First-principles data

When Hg3AsS4Cl (P63mc) is measured, the band gap is 2.41 eV (optical absorption). r²SCAN0 gives hexagonal Hg3AsS4Cl (space group No. 186) a computed band gap of 3.25 eV.
As measured, BeO (P63mc) has a band gap of 10.6 eV. G₀W₀@r²SCAN gives wurtzite BeO (geometry: r2SCAN) a computed band gap of 11.20 eV.
When BaZrS3 (Pnma) is measured, the band gap is 1.92 eV (single crystal, 295 K, band-to-band photoluminescence). G₀W₀@PBE predicts that orthorhombic perovskite BaZrS3 (structure from r2SCAN with the rVV10 vdW correction) has a computed band gap of 1.97 eV.
Experiment gives PbSe (Fm-3m) a band gap of 0.28 eV (300 K). revTPSS predicts that rock-salt PbSe (space group No. 225) has a computed band gap of 0.37 eV.
As measured, LaOBr (P4/nmm) has an optical gap of 5.35 eV (powder, diffuse reflectance edge). HSE06 with spin-orbit coupling predicts that tetragonal LaOBr (space group No. 129) (geometry: r2SCAN) has a computed band gap of 5.13 eV.
Experiment gives Ba4Ge3S9Cl2 (P63) a band gap of 2.91 eV (hexagonal). revPBE+D3 predicts that Ba4Ge3S9Cl2 (space group P63) has a computed band gap of 2.58 eV.
MS2 gives scheelite-type SrMoO4 (space group I41/a) a computed band gap of 4.01 eV.
HSE06+D3 gives spinel FeCr2S4 (space group No. 227) (remark: D3 may have made this false) a computed band gap of 1.70 eV.
In experiments on Hg7InS6Cl5 (triclinic), the band gap is 2.54 eV. r²SCAN with spin-orbit coupling predicts that Hg7InS6Cl5 (space group P-1) (on the r2SCAN+rVV10 structure) has a computed band gap of 1.90 eV.
r²SCAN0 predicts that orthorhombic BaTm2ZnO5 (barium thulium zinc oxide) (space group No. 62) (remark: 4f levels left out) has a computed band gap of 5.86 eV.
Measurements on BaSnO3 (Pm-3m) find a band gap of 3.1 eV (perovskite). B3LYP predicts that cubic BaSnO3 (space group Pm-3m) (on the r2SCAN structure) has a computed band gap of 2.74 eV.
r²SCAN+D3 gives monoclinic CePO4 a computed band gap of 0.94 eV.
As measured, MgBr2 (P-3m1) has a band gap of 8.2 eV. HSE06 hybrid DFT predicts that trigonal MgBr2 (magnesium bromide) (space group No. 164) has a computed band gap of 5.76 eV.
LAK gives rhombohedral Sc3CrO6 (scandium chromium oxide) (space group No. 148) a computed band gap of 3.20 eV.
As measured, VMoO5 (P4/n) has an optical gap of 0.9 eV (direct allowed plot, lower of two edges, photoacoustic spectroscopy). r²SCAN with its own U and V gives tetragonal VMoO5 (vanadium molybdenum oxide) (space group No. 85) (using the Hubbard-U-corrected r2SCAN-rVV10 structure) a computed band gap of 4.23 eV.
r²SCAN+DMFT on the frontier bands at 600 K, paramagnetic gives monoclinic FePS3 (space group No. 12) (structure from r2SCAN with the rVV10 vdW correction) a computed band gap of 2.10 eV.
Measurements on SrTa2O6 (Pnma) find a band gap of 4.4 eV (powder, diffuse-reflection absorption spectroscopy). PBE0 gives SrTa2O6 (space group Pnma) (on the r2SCAN structure) a computed band gap of 5.62 eV.
HSE06 hybrid DFT predicts that triclinic Tl4Nb2S11 (thallium niobium sulfide) (space group No. 2) (structure from r2SCAN with the rVV10 vdW correction) has a computed band gap of 1.85 eV.
Experiment gives ZnSe (F-43m) a band gap of 2.6 eV (cubic). evGW0 predicts that ZnSe (zinc selenide) (geometry: r2SCAN) has a computed band gap of 2.93 eV.
In the lab, InGaO3 (β-Ga2O3 type, C2/m) shows a band gap of 3.3 eV (approximate). CAM-B3LYP gives hexagonal InGaO3 (space group No. 194) (geometry: r2SCAN) a computed band gap of 6.37 eV.
HSE06 hybrid DFT gives spinel-type K2Cd(CN)4 a computed band gap of 7.72 eV.
HSE06 hybrid DFT gives MoBr3 (space group Pmmn) a computed band gap of 2.97 eV.
revTPSS predicts that Cs2CrO4 (space group Pnma) has a computed band gap of 3.27 eV.
Experiment gives Nb3Br8 (R-3m) an optical gap of 0.37 eV (layer-dimerized low-temperature phase, single crystal, FTIR transmission spectroscopy). HSE06 hybrid DFT predicts that β-Nb3Br8 has a computed band gap of 1.19 eV.
In the lab, V3Ge (Pm-3n) shows a band gap of 0 eV (a metal, no gap). optB88-vdW gives A15 V3Ge a computed band gap of 0.00 eV.
Measurements on AsI3 (R-3) find a band gap of 2.31 eV (90 K, indirect, optical absorption). CAM-B3LYP predicts that rhombohedral AsI3 (space group No. 148) (structure from r2SCAN with the rVV10 vdW correction) has a computed band gap of 5.33 eV.
Experiment gives VOCl (Pmmn) an optical gap of 2.1 eV (roughly, at an unstated temperature, by optical absorption, on thin flakes). SCAN gives orthorhombic VOCl (space group No. 59) a computed band gap of 1.14 eV.
HSE06+D3 gives hexagonal Na2O2 (sodium oxide) (space group No. 189) a computed band gap of 4.18 eV.
revPBE+D3 gives monoclinic CoPS3 (space group No. 12) a computed band gap of 0.00 eV.
HSEsol predicts that KTP-type RbTiO(AsO4) has a computed band gap of 4.97 eV.
Experiment gives Na2ZnGe2Se6 (tetragonal) a band gap of 2.36 eV. TASK gives tetragonal Na2ZnGe2Se6 (space group No. 140) (structure from r2SCAN with the rVV10 vdW correction) a computed band gap of 2.14 eV.
evGW0 predicts that orthorhombic La2ZrS5 (lanthanum zirconium sulfide) (space group No. 62) (geometry: r2SCAN) has a computed band gap of 2.48 eV.